When unstrained Ta (Im-3m) is measured, the volume is 18.01 Å³/atom (diffraction). DFT-r2SCAN predicts that Ta in Im-3m, no. 229 (uniaxially strained by +2.4% along [110]) has a V/N of 18.3 Å³/atom.
DFT-PBE gives ordered PdGe0.5Si0.5 in Pmma, no. 51 a V/N of 15.3 Å³/atom.
Measurements on unstrained CO2 (Pa-3) find a volume of 14.82 Å³/atom (150 K, diffraction). PBE+D3(BJ) gives CO2 in Ima2, no. 46 ((010) in-plane biaxial strain of -2%) a V/N of 9.1 Å³/atom.
DFT-PBEsol gives O3-NaCoO2 in R-3m, no. 166 a V/N of 9.3 Å³/atom.
PET-OMat-S (machine-learned potential) gives HfZrO4 in P-4m2 (+2% biaxial strain in the (001) plane) a V/N of 11.8 Å³/atom.
MACE-MPA-0 (machine-learned potential) gives ordered In0.75Ga0.25Te0.5Se0.5 in F222, no. 22 ((010) in-plane biaxial strain of -1.5%) a V/N of 29.9 Å³/atom.
r2SCAN+rVV10 gives WPtSe4 in P3m1, no. 156 a V/N of 21.7 Å³/atom.
MACE-MPA-0 (machine-learned potential) gives TiPd6Ge3Si3 in P3m1 (remark: not the ground state) a V/N of 15.9 Å³/atom.
DFT-PBEsol predicts that MoTi in Pm-3m, no. 221 has a V/N of 15.3 Å³/atom.
PET-OMAD-S+D3(BJ) (machine-learned potential) predicts that In4Se3S in P3m1 has a V/N of 26.6 Å³/atom.
PET-OMat-S (machine-learned potential) gives Pd3Nb2S8 in Pbam a V/N of 21.6 Å³/atom.
Experimentally, KInS2 (C2/c) has a volume of 27.91 Å³/atom (diffraction). DFT-r2SCAN gives KInS2 in R-3m a V/N of 24.0 Å³/atom.
DFT (LDA) predicts that Cd3Zn3S5Se in P3m1 (+2% uniaxial strain along [11-20]) has a V/N of 22.1 Å³/atom.
PET-OMat-S (machine-learned potential) gives HfRuN2 in P3m1, no. 156 a V/N of 11.8 Å³/atom.
rev-vdW-DF2 predicts that PbCuO2 in P4/nmm, no. 129 has a V/N of 15.9 Å³/atom.
r2SCAN+rVV10 gives BaPbHf2O6 in P4/mmm, no. 123 (P = 5 GPa) a V/N of 13.9 Å³/atom.
As measured, InVO4 (Cmcm) has a volume of 13.53 Å³/atom (diffraction). PET-OMAD-S (machine-learned potential) predicts that InVO4 in I-4m2, no. 119 has a V/N of 12.7 Å³/atom.
DFT-PBEsol gives defect pyrochlore CsW2O6 a V/N of 15.3 Å³/atom.
Experiment gives unstrained LiNbO3 (R3c) a volume of 10.55 Å³/atom (diffraction). CHGNet 0.3.0+D3(BJ) (machine-learned potential) predicts that LiNbO3 in C2/m, no. 12 (uniaxially strained by +0.5% along [010]) has a V/N of 11.9 Å³/atom.
DFT-PBEsol predicts that Fe2PtPd in Pmmm has a V/N of 13.3 Å³/atom.
DFT-PBEsol gives CoNiGeSi in P21, no. 4 ((001) in-plane biaxial strain of +1%) a V/N of 11.6 Å³/atom.
DFT-PBEsol gives ThCr2Si2-type SrPd2Sb2 in I4/mmm, no. 139 a V/N of 23.2 Å³/atom.
PET-OMat-S (machine-learned potential) predicts that Li7TaO6 in R3, no. 146 (uniaxially strained by +1.5% along [1-100]) has a V/N of 9.5 Å³/atom.
In experiments on BaTe (Fm-3m), the volume is 42.62 Å³/atom (diffraction). DFT-r2SCAN gives NaCl-type BaTe a V/N of 44.5 Å³/atom.
DFT (LDA) gives ordered InP0.5As0.5 in P-4m2, no. 115 a V/N of 26.5 Å³/atom.
MACE-MPA-0 (machine-learned potential) predicts that LaOH in Fddd, no. 70 has a V/N of 17.2 Å³/atom.
GFN1-xTB (tight binding) predicts that WZrS3Se in P3m1 (remark: doubtful: it relaxed to a cell whose proportions differ from the given one's by over 8%) has a V/N of 19.4 Å³/atom.
PBE+D3(BJ) predicts that HfSSe in P3m1, no. 156 (remark: doubtful) has a V/N of 22.9 Å³/atom.
When TiS2 (C2/m) is measured, the volume is 39.12 Å³/atom (diffraction). DFT-r2SCAN predicts that TiS2 in Pca21, no. 29 has a V/N of 17.4 Å³/atom.
When unstrained GaAs (F-43m) is measured, the volume is 22.59 Å³/atom (diffraction). r2SCAN+D3(BJ) predicts that GaAs ((110) in-plane biaxial strain of +1.5%) has a V/N of 23.1 Å³/atom.
DFT-PBE gives Sn3SiO8 in Cmmm (at 10 GPa) a V/N of 10.8 Å³/atom.
SevenNet-l3i5 (machine-learned potential) gives KLaSn2O6 in P4/mmm (+2% biaxial strain in the (001) plane) a V/N of 14.2 Å³/atom.